Calculated properties

AgNO2 (Imm2) (-1.2% uniaxial strain along [100]) was studied in GW (G0W0@PBE), where its calculated Eg (direct) equals 3.498 eV. tetragonal I2K4O (I4/mmm) was studied in PBE (remark: doubtful: the differences between the cells may be largely numerical noise or rounding), where its directionally averaged hole effective mass (harmonic mean) equals 1.732 m₀. GdCu (Pm-3m) (at 4 GPa) was studied in PBE (remark: doubtful), where its electronic density of states near the Fermi level (within about 0.2 eV) equals 0.841 states/eV per atom and its avg. Fermi velocity vF equals 4.481 10⁵ m/s. Measurements on unstrained MnO2 (P42/mnm) find a volume of 9.24 Å³/atom (diffraction). tetragonal MnO2 (P4_2nm) (+0.5% uniaxial strain along [110]) was studied in r2SCAN, where its volume per atom equals 9.2 A^3/atom. Ge5Sn3 (P3m1) was studied in GFN1-xTB (tight binding), where its volume per atom equals 27.2 A^3/atom. Within r2SCAN, rhombohedral ordered Cd0.5Zn0.5S0.75Se0.25 (R3m) (+3% uniaxial strain along [0001]) is found to have a me* of 0.15 m₀. monoclinic ordered CsAl0.5Ga0.5S2 (C2) (+2.4% biaxial strain in the (001) plane) was studied in MS2, where its volume per atom equals 32.7 A^3/atom. tetragonal Fe6GePt (P4/mmm) (-0.8% uniaxial strain along [001]) was studied in PBE, where its net spin moment equals 1.82 Bohr magnetons per atom. In experiments on unstrained CoFe (Pm-3m), the volume is 11.66 Å³/atom (diffraction). Within MEAM (force field), B2 CoFe (Pm-3m) (+2% biaxial strain in the (001) plane) is found to have a volume per atom of 11.8 A^3/atom. Within HSE06@PBE, tetragonal ordered HfSn0.5Si0.5O4 (I-4m2) (-1.5% biaxial strain in the (001) plane) is found to have a calculated Eg (direct) of 5.201 eV. hexagonal AlLa2LuO6 (P-6m2) was studied in MACE-MPA-0 (machine-learned potential), where its formation energy per atom equals -3.47 eV atom⁻¹. When Mg0.25Zn0.75O (alloy, wurtzite, P63mc) is measured, the band gap is 3.8 eV (film, 300 K, optical absorption). Within PBE, orthorhombic ordered Mg0.25Zn0.75O (Pmm2) (at 20 GPa) is found to have a calculated band gap Eg of 1.38 eV. hexagonal O3SrTi (P6_3/mmc) (-1% uniaxial strain along [1-100]) was studied in r2SCAN, where its directionally averaged hole effective mass (harmonic mean) equals 1.574 m₀, its E_strain equals 0.730 meV atom⁻¹ and its stress along the uniaxial loading direction (positive for tension) equals -1.984 GPa. Within r2SCAN, NbTi3O8 (P2/m) (+2% biaxial strain in the (010) plane, other dimensions held) is found to have an E_strain of 12.05 meV atom⁻¹ and a mean in-plane stress σ∥ (positive = tensile) of 8.919 GPa. Measurements on AlAs (F-43m) find a highest zone-centre phonon of 363 cm⁻¹ (zinc blende, Raman). Within PET-OMat-S (machine-learned potential), zinc-blende AlAs (F-43m) (remark: without LO-TO splitting) is found to have a top zone-centre optical mode of 347 cm-1. hexagonal AgCd (P-6m2) was studied in revPBE, where its C13 equals 49.65 GPa, its C33 equals 129.5 GPa, its C44 equals 26.52 GPa, its Poisson's ratio from the Hill-averaged bulk and shear moduli equals 0.351, its polycrystalline longitudinal elastic wave velocity vl equals 3.314 km/s and its isotropic aggregate VS equals 1.587 km/s.